compound	symmetry	system	method	remark	result	observed
2H-AlN	-	-	PET-MAD-S 1.6 (machine-learned potential)	doubtful: it includes the strain energy of another functional's geometry	formation enthalpy -1.6 eV atom⁻¹	formation enthalpy -76.47 kcal/mol (single crystal, 298.15 K, direct nitridation calorimetry)
KCsClI	P4/mmm	at 0.5 GPa	PBEsol	-	a 5.071 Å; length of lattice vector c 6.786 Å; mass density 3.181 g/cm³; mean nearest-neighbour distance 3.393 Å; minimum first-shell coordination distance d_min of Cl 3.393 Å; longest Cl–neighbour distance in the first coordination sphere 3.586 Å	-
AgCuO4	Amm2	at 7.5 GPa	PBE	-	electronic density of states near the Fermi level (within about 0.2 eV) 0.696 states/eV per atom	-
LaTiAl2O6 (lanthanum titanium aluminum oxide)	R32, rhombohedral	-	r2SCAN	-	V/N 10 Å³ per atom	-
Li2NbBiO6 (lithium niobium bismuth oxide)	R-3, rhombohedral	-	PBE	-	V/N 12 Å³ per atom	-
cubic elpasolite Rb2KVF6	-	-3.6% strain along the [111] axis, no transverse cell relaxation	PBEsol	-	mean nearest-neighbour distance 2.196 Å; minimum first-shell coordination distance d_min of Rb 3.015 Å; longest Rb–neighbour distance in the first coordination sphere 3.139 Å	-
orthorhombic perovskite BaTiO3	-	-	PBEsol	-	a 3.961 Å; b lattice parameter 5.684 Å; length of lattice vector c 5.707 Å; mass density 6.028 g/cm³; mean nearest-neighbour distance 2.071 Å	a = 3.99, b = 5.669, c = 5.682 Å (diffraction, on the paper's own axes); BaTiO3 (P4mm): density 5.9 g/cm³ (single crystal, given as specific gravity)
HfO2	Pca21	-1.6% uniaxial strain along [010]	PBE	-	calculated band gap 4.4 eV	unstrained HfO2 (phase not stated): band gap 5.68 eV
zinc-blende CdTe	-	-	rSCAN	-	calculated band gap 1.1 eV	band gap 1.5 eV (zinc blende)
CsAlO2 (cesium aluminum oxide)	Fd-3m, cubic	-	PET-OMat-S (machine-learned potential)	-	longitudinal wave speed cL in a polycrystal 5.661 km/s; shear sound speed (polycrystalline) 3.155 km/s; Debye temperature (elastic) 404.7 K	-
GeSiN2O	P21	+1.2% biaxial strain in the (001) plane	LDA	doubtful	hole conductivity effective mass (directional harmonic mean) 4.828 m_e	-
3C-SiC	F-43m, cubic	strained +2.4% in shear between [001] and [110]	PBEsol	doubtful	electron effective mass 0.29 m_e	unstrained SiC (zincblende, F-43m): electron mass 0.31 m_e
WMoS2Se2	Pm	-	GFN1-xTB (tight binding)	-	electron effective mass 0.85 m_e	-
TaSbBr	-	2D form, lattice fixed to that of TaAsBr	PBE	doubtful	electron work function 3.6 eV	-
Cu2ScAlO4	P-3m1	-	SevenNet-l3i5+D3(BJ) (machine-learned potential)	-	elastic tensor component C44 21.93 GPa	-
fergusonite YNbO4	-	uniaxially strained by +1.5% along [001]	PBEsol	doubtful	electron effective mass 1.36 m_e	-
MoSeTe	P-3m1, trigonal	-	PBE+D3(BJ)	-	a 3.386 Å; length of lattice vector c 13.22 Å; mass density 7.651 g/cm³; mean nearest-neighbour distance 2.597 Å; minimum first-shell coordination distance d_min of Mo 2.541 Å; longest Mo–neighbour distance in the first coordination sphere 2.708 Å	-
NiAs-type MnSe	P6_3/mmc, hexagonal	(0001)-plane biaxial strain: +1%	PBE0	-	calculated band gap 2.6 eV	unstrained MnSe (NaCl type, Fm-3m): band gap 2.5 eV
B4AlNAs4	R3m, rhombohedral	-	SevenNet-0 (machine-learned potential)	-	V/N 13 Å³ per atom	-
Heusler YAu2In	-	-	PBE	-	V/N 21 Å³ per atom	volume 20.58 Å³/atom (diffraction)
NbV	Cmmm	+1.2% biaxial strain in the (010) plane	PBE	-	V/N 16 Å³ per atom	-
B20 NiSi	P2_13, cubic	-	r2SCAN	-	a 4.465 Å; mass density 6.477 g/cm³; mean nearest-neighbour distance 2.334 Å	NiSi (orthorhombic, Pnma): density 5.97 g/cm³ (calculated from X-ray lattice constants)
3R-AgInO2	-	(10-10)-plane biaxial strain: -2.4%	PET-OMAD-S (machine-learned potential)	-	V/N 14 Å³ per atom	unstrained AgInO2 (R-3m): volume 14.63 Å³/atom (diffraction)
AuTe2Cl	Cmcm	at 2 GPa	PET-OMat-S (machine-learned potential)	-	V/N 27 Å³ per atom	AuTe2Cl (Cmcm) at ambient pressure: volume 26.16 Å³/atom (diffraction)